DFT results

The (110) surface of La4Ag3Cu in P4/mmm (13.1 Å film) was studied in r²SCAN, where its mean nearest-neighbour distance equals 3.101 Å, its geometric slab thickness excluding atomic radii equals 10.90 Å and its shortest interatomic distance equals 2.943 Å. An As-on-Sb substitution (As_Sb) (site 1 of 3) in In8P5Sb3 in Pm, #6 (substitution level 1/6) was studied in M06-SX, where its calculated largest energy gap near the Fermi level equals 0.227 eV and its calculated E_gap (HOMO-LUMO) equals 0.227 eV. A Fe-on-Ni substitution (Fe_Ni) in Ga6Ni2Co in P-3m1, #164 (substitution level 1/8) was studied in GGA-PBEsol (remark: doubtful), where its total spin moment ms of the cell equals 1.023 μ_B. In5S8 in I-4m2, #119 was studied in optB88-vdW, where its electronic DOS in a window of about ±0.4 eV centered on the Fermi energy equals 0.710 states/eV per atom. The (100) surface of PdRb2H4 in P42/mnm, #136 (11.6 Å thick) was studied in BEEF-vdW (remark: doubtful: it includes the strain energy of another functional's geometry), where its surface energy per unit area equals 0.24 J/m². A S-on-O substitution (S_O) in La5B2N4O2 in P-1, #2 (substitution level 1/4) was studied in r²SCAN, where its electronic DOS in a window of about ±0.4 eV centered on the Fermi energy equals 0.244 states/eV per atom. Within LDA, a two-dimensional (2D) nanosheet of TiBr2 is found to have a CBM depth below vacuum of 4.27 eV. Within MS-B86bl, Sn4CdTe5 in I4/mmm, #139 is found to have an electronic DOS in a window of about ±0.4 eV centered on the Fermi energy of 0.150 states/eV per atom. Within HSE06, the (001) surface of PdFeSb4 in P21/c, #14 (6.4 Å thick) is found to have a net magnetic moment μ of 0.39 Bohr magnetons per atom. Within r²SCAN+SOC, the (100) surface of RhTa8 in I4/mmm, #139 (9.7 Å thick) (remark: doubtful: it includes the strain energy of another functional's geometry) is found to have a surface energy per unit area of 3.23 J/m². Within r²SCAN+D3(BJ), PtLaI in P-3m1, #164 is found to have a cell volume per atom of 32.4 Å^3/atom. Within SevenNet-l3i5 (machine-learned potential), neutral H in an interstitial position (H_i) in Nb2Te in P4/nmm, #129 (Te-rich case, periodic cell with 24 atoms) (remark: doubtful: it includes the strain energy of another functional's geometry) is found to have a formation energy of -0.30 eV. Na2ScSbSe2S2 in P2/m was studied in SG4, where its mh* (harmonic average over directions) equals 0.333 m_e, its polycrystalline shear modulus in the Voigt-Reuss-Hill approximation equals 28.70 GPa, its VRH Young's modulus equals 71.21 GPa, its max. Γ phonon freq. (computed cell) equals 271.4 cm^-1, its Na2ScSbSe4–Na2ScSbS4 mixing energy (P2/m endmembers as reference) equals 15.11 meV atom⁻¹ and its Poisson's ratio (Hill) equals 0.241. Within HSE06, the (0001) surface of Pd3V in P63/mmc, #194 (8.8 Å thick) (remark: doubtful: the cells may be in different spin or electronic states, so their differences needn't come from the stated change) is found to have an electronic DOS in a window of about ±0.2 eV centered on the Fermi energy of 0.326 states/eV per atom, a DOS spin polarization near EF of 11.03 % and a largest atomic spin magnetic moment of 2.158 μ_B. The (001) surface of Bi2SnBa2 in Immm, #71 (15.3 Å thick) was studied in HSE06 (remark: doubtful: it includes the strain energy of another functional's geometry), where its surface energy per unit area equals 0.67 J/m². The (11-20) surface of Al3CuNi in R3m, #160 (4.2 Å thick) was studied in EAM (force field), where its surface energy per unit area equals 1.42 J/m². Within r²SCAN, a neutral Y-on-Mg antisite defect (Y_Mg) in Cu4YMg in F-43m, #216 (supercell size: 24 atoms) is found to have an average outward displacement of the defect's nearest neighbors of 0.022 Å and a largest atomic shift in the host crystal of 0.076 Å. Within r²SCAN, a Zn-on-Ga substitution (Zn_Ga) (site 6 of 7) in Ga7As5Sb2 in R3m, #160 (doped with 3.57% zinc) is found to have a unit cell dimension a of 4.091 Å, a lattice constant c of 70.65 Å, an avg. dopant–NN distance (4 neighbors) of 2.499 Å and a ΔV/V (per-atom volumes) of -0.365 %. spinel Ni3S4 was studied in GGA-PBEsol, where its electronic DOS in a window of about ±0.4 eV centered on the Fermi energy equals 0.607 states/eV per atom. Within LDA, a neutral Tl vacancy in TlAsTe2 in R3m (28-atom cell) is found to have a calculated largest energy gap near the Fermi level of 0.270 eV and a calculated E_gap (HOMO-LUMO) of 0.000 eV. As measured, undoped TlAsTe2 (amorphous) has an optical gap of 0.62 eV (300 K). Within HSE06, the (10-10) surface of Co2Sc in P63/mmc, #194 (4.1 Å thick) is found to have a net magnetic moment μ of 1.00 Bohr magnetons per atom. Within r²SCAN, a neutral Tl vacancy in Tl3BO3 in P63/m (28-atom cell) (remark: doubtful) is found to have a total spin moment ms of the cell of 0.339 μ_B and a largest atomic spin magnetic moment of 0.024 μ_B. Within HSE06, the (11-20) surface of La2CoSi in R3m (6.1 Å film) (remark: doubtful: it includes the strain energy of another functional's geometry) is found to have a surface energy per unit area of 0.96 J/m². Within PET-MAD-S 1.6 (machine-learned potential), Si3C2Ge in Pmn21, #31 is found to have a bulk modulus of 152 GPa. Within r²SCAN, a neutral Cu-on-Pt antisite defect (Cu_Pt) in AlCu2Pt in C2/m, #12 (supercell size: 36 atoms) is found to have an average outward displacement of the defect's nearest neighbors of -0.050 Å and a largest atomic shift in the host crystal of 0.175 Å. Within rVV10, a sheet of TaSe2 in Cmce (2 layers) is found to have an electronic DOS in a window of about ±0.2 eV centered on the Fermi energy of 0.853 states/eV per atom. Ta3Pd in Cmmm was studied in EAM (force field) (remark: doubtful: it relaxed to a cell whose proportions differ from the given one's by over 8%), where its bulk modulus equals 176 GPa. ilmenite TiFeO3 in R-3, #148 was studied in SevenNet-l3i5 (machine-learned potential), where its cell volume per atom equals 10.9 Å^3/atom. In experiments on TiFeO3 (R-3), the volume is 10.53 Å³/atom (diffraction). Ir8Te9S3 in P1, #1 was studied in PET-OMAD-S+D3(BJ) (machine-learned potential), where its polycrystalline shear modulus in the Voigt-Reuss-Hill approximation equals 65.08 GPa, its VRH Young's modulus equals 171.2 GPa, its max. Γ phonon freq. (computed cell) equals 342.2 cm^-1, its Ir2S3–Ir2Te3 mixing energy (Pbcn endmembers as reference) equals 113.9 meV atom⁻¹, its Poisson's ratio (Hill) equals 0.316 and its longitudinal sound velocity vl (polycrystalline) equals 4.590 km/s. Within GGA-PBEsol, a Mg-on-Ni substitution (Mg_Ni) in normal spinel Al2NiO4 (substitution level 1/4) is found to have an electronic DOS in a window of about ±0.4 eV centered on the Fermi energy of 0.341 states/eV per atom, a DOS spin polarization near EF of -99.97 %, a total spin moment ms of the cell of 6 μ_B and a largest atomic spin magnetic moment of 1.548 μ_B. A neutral P-on-Al antisite defect (P_Al) (site 1 of 4) in Al4CdP4Se in R3m, #160 (supercell size: 40 atoms) was studied in HSE06 (remark: doubtful), where its calculated largest energy gap near the Fermi level equals 0.491 eV. Within HSE06, the (11-20) surface of ScYCSe in R3m, #160 (5.4 Å thick) is found to have a surface energy per unit area of 1.43 J/m².